Computed values

Experimentally, Li3As (P63/mmc) has a volume of 16.27 Å³/atom (diffraction).
Q: What does LDA give for lithium arsenide (P6/mmm, #191)?
A: The cell volume per atom is 20.3 Å³ per atom.

Q: What does LDA give for InGa2Sb3 (I-4m2) (+2.4% biaxial strain in the (100) plane)?
A: The cell volume per atom is 30.5 Å³ per atom.

Task: estimate the LDA result for Nb3VC2 (P3m1).
Answer: cell volume per atom 12.9 Å³ per atom

Q: What does GGA-PBEsol give for Sn3Ge2SiN8 (Pm)?
A: The cell volume per atom is 14.1 Å³ per atom.